DFT results

TaW$_{2}$Mo$_{2}$ (space group C2/m, monoclinic), +1.6% equibiaxial strain in (001); r²SCAN; density of states within about 0.2 eV of the Fermi level: 0.412 states/eV per atom; energy relative to the unstrained cell: 10.48 meV/atom; mean in-plane stress, positive in tension: 6.621 GPa
AgBiO2 (space group P4mm); SevenNet-l3i5+D3(BJ) (machine-learned potential) (remark: doubtful: the cell is unstable against strain in DFT); elastic constant C11: 59.80 GPa; elastic constant C12: 94.73 GPa; elastic constant C13: 35.70 GPa; elastic constant C33: 40.71 GPa; elastic constant C44: 14.27 GPa
EuNiF$_{4}$ (space group Cmc2$_{1}$, orthorhombic); PBE+U; volume: 14.1 Å³/atom
GeS, 2D sheet; HSE06@PBE; calculated band gap: 1.97 eV
PbCdS$_{2}$ (space group P3m1, trigonal); GGA-PBE; volume: 30.7 Å³/atom
ScMo2Cr (space group P2/m), +1% biaxial strain in the (100) plane; GGA-PBE; density of states within about 0.2 eV of the Fermi level: 1.065 states/eV per atom; mean Fermi velocity: 3.512 10⁵ m/s; energy relative to the unstrained cell: 2.329 meV/atom; mean in-plane stress, positive in tension: 2.257 GPa
SrSnHf$_{2}$O$_{6}$ (space group P4/mmm, tetragonal); DFT-LDA (remark: doubtful: it includes the strain energy of another functional's geometry); energy of formation: -3.18 eV/atom
B4 ZnO; GGA-PBE (remark: without LO-TO splitting); top optical phonon: 511 cm-1; vs observed: highest zone-centre phonon 551.7 cm⁻¹ (single crystal, 10 K, inelastic neutron scattering)
As2Te2Se (space group R3m), on the lattice of As2Te2S; SevenNet-l3i5+D3(BJ) (machine-learned potential); lowest optical phonon at the zone centre (negative if imaginary): 47.27 cm⁻¹
Mg3CdZn2O6 (space group P3m1); MACE-MPA-0+D3(BJ) (machine-learned potential); bulk modulus: 119 GPa
Ca2HfZrO6 (space group Fm-3m); LAK; volume: 13.9 Å³/atom
Rb2HgF4 (space group I4/mmm), at 1.5 GPa; GGA-PBEsol; volume: 19.8 Å³/atom